Computed values

Formula  Space group  Case  Theory  Remark  Highest spin moment of any atom [μ_B]  experiment
VSn2S6  C2/m  sheet, 2 layers  PBE+D3(BJ)  -  1.011  -
Mn2FeO6  Cmce  -  DFT-LDA  not the ground state  2.712  -
MgO  -  (001) film, about 8 Å thick, with Ni for the outermost Mg  LDA+U  -  1.774  -
MgMn₃F₈ (magnesium manganese fluoride)  Immm  neutral O interstitial defect (Oᵢ), 24-atom cell  DFT (PBE)  doubtful  4.556  -
Y2Si2O7  P21/m  Zr substituting for Y, 1 in 8  r2SCAN meta-GGA  doubtful  0.430  -
VMnN (vanadium manganese nitride)  I4₁md  (1 1 0) facet, 7.0 Å film  DFT (PBE)  doubtful  2.166  -
NiClI  R3m  isolated sheet, 2 layers  PBE+D3(BJ)  -  1.309  -
rhombohedral BTO  R3m  neutral Ba vacancy (V_Ba), 35-atom cell  DFT (PBE)  -  0.107  -
zinc rhodium oxide (ZnRh₂O₄)  Fd3̄m  neutral Rh-on-Zn antisite (Rh_Zn), 56-atom cell  DFT (PBE)  doubtful  1.429  -
Rb₃Mn₂Cl₇ (rubidium manganese chloride)  I4/mmm  -  DFT (PBE)  -  4.365  ordered moment = 4.3 μB (Sr3Ti2O7 type, for Mn, along c, precipitated from solution, neutron diffraction)
CrSBr  Pmmn  -  HSE03  -  3.101  ordered moment = 3.09 μB (for Cr, at 1.8 K, by neutron diffraction, on a powder)
CdCl2-type cobalt(II) chloride  -  isolated sheet, 1 layer  HSE06 hybrid DFT  -  2.690  -
chromium(III) oxide (Cr₂O₃)  R3̄c  -  DFT (PBEsol)  -  2.132  ordered moment = 2.76 μB (corundum, for Cr, extrapolated to 0 K)
CdCoF₄ (cadmium cobalt fluoride)  Cmmm  (0 1 0) facet, 3.5 Å film  RPBE  -  2.737  -
MgFeF₄ (magnesium iron fluoride)  Cmmm  (1 0 0) facet, 13.3 Å film  r2SCAN meta-GGA  -  3.405  -
calcium disilicide (CaSi₂)  P4₃32  neutral Ca vacancy (V_Ca), 24-atom cell  HSEsol  -  0.000  -